Simulation summary

crystal & space group & system & method & theoretical bandgap [eV] & experiment \\
\hline
SrGeS2 & Pm & - & HSE06 hybrid DFT & 1.36 & - \\
HfZr2Co3Zn3In3 & Imm2 & - & HSE06 hybrid DFT & 0.17 & - \\
CaIn$_2$PbBr$_6$ & R3 & -1.5% uniaxial strain parallel to [0001] & sX-LDA & 3.33 & - \\
Ba$_2$IrH$_5$ & I4mm & fixed Sr$_2$IrH$_5$ cell & HSE06 hybrid DFT & 0.79 & - \\
BeCd2ZnSe4 & R3m & on the lattice of BeCd2ZnS4 & HSE06 hybrid DFT & 2.23 & - \\
ilmenite-type sodium manganese trichloride & - & biaxially strained by +1.5% in the (11-20) plane & HSE06 hybrid DFT & 5.13 & - \\
LiCaScF$_6$ & P-6 & - & HSE06 hybrid DFT & 8.66 & - \\
Ag$_2$CdS$_4$ & I4$_1$/a & - & HSE06 hybrid DFT & 0.51 & - \\
MgBi4O8 & P-1 & +1% biaxial strain in the (001) plane & DFT (PBEsol) & 0.61 & - \\
MgTi2Pd3 & P4/mmm & - & r2SCAN+D3(BJ) & 0.00 & - \\
Na2Li2ZrO4 & C2/m & - & RS-DDH & 6.42 & - \\
TiIr$_4$Al$_5$ & P4/mmm & - & r2SCAN+rVV10 & 0.00 & - \\
ordered Sr$_{1.5}$Ca$_{0.5}$Si$_{0.5}$Ge$_{0.5}$O$_4$ & C2 & - & HSE06 hybrid DFT & 5.40 & - \\
CdSnS$_2$ & P6$_3$mc & - & DFT-LDA & 0.73 & - \\
LaNiGe & I4$_1$md & - & vdW-DF-cx & 0.00 & - \\
ordered In$_{0.5}$Ga$_{0.5}$S$_{0.5}$Se$_{0.5}$ & P3m1 & - & B3LYP & 1.71 & - \\
rhombohedral bismuth(III) selenide & R-3m & -4.5% uniaxial strain parallel to [0001] & HSE06+D3(BJ) & 0.36 & unstrained Bi2Se3 (tetradymite, R-3m): band gap = 0.27 eV (298 K) \\
PtNiCuAl$_3$ & P3m1 & - & r2SCAN meta-GGA & 0.00 & - \\
La$_2$SrIn & P4/mmm & - & HSE06 hybrid DFT & 0.00 & - \\
SrLi$_2$S$_2$ & P-3m1 & - & HSE06 hybrid DFT & 4.22 & - \\
ZrNb$_2$AlC$_2$ & P6$_3$/mmc & - & r2SCAN meta-GGA & 0.00 & - \\
ScAgO$_2$ & P6$_3$/mmc & ε$_{biax}$ = +1% in the (0001) plane, all other strains zero & rVV10 & 2.27 & unstrained ScAgO2 (R-3m): optical gap = 3.8 eV (powder, diffuse reflectance) \\
LiTlS & P3m1 & - & HSE06 hybrid DFT & 1.96 & - \\
tungsten trisulfide (WS$_3$) & P2$_1$/c & - & DFT (PBEsol) & 0.94 & - \\
AsSeCl & P3m1 & - & r2SCAN0 & 2.36 & - \\
HfPtS$_3$Se & Cm & - & r2SCAN+rVV10 & 0.49 & - \\
RuPt2Cd & P4/mmm & - & HSE06 hybrid DFT & 0.00 & - \\
VRh3 & Pm-3m & +1.2% uniaxial strain along [001] & DFT (PBEsol) & 0.00 & - \\
wolframite-type ScNbO4 & P2/c & - & r2SCAN meta-GGA & 3.99 & band gap = 4.8 eV (monoclinic wolframite-type, powder, UV-vis diffuse reflectance) \\
LiHBrI & Pm & - & DFT-LDA & 3.20 & - \\
InB$_3$Sb$_4$ & Cm & - & AM05 & 0.00 & - \\
SrCa2O3 & Immm & - & DD-RSH-CAM & 5.56 & - \\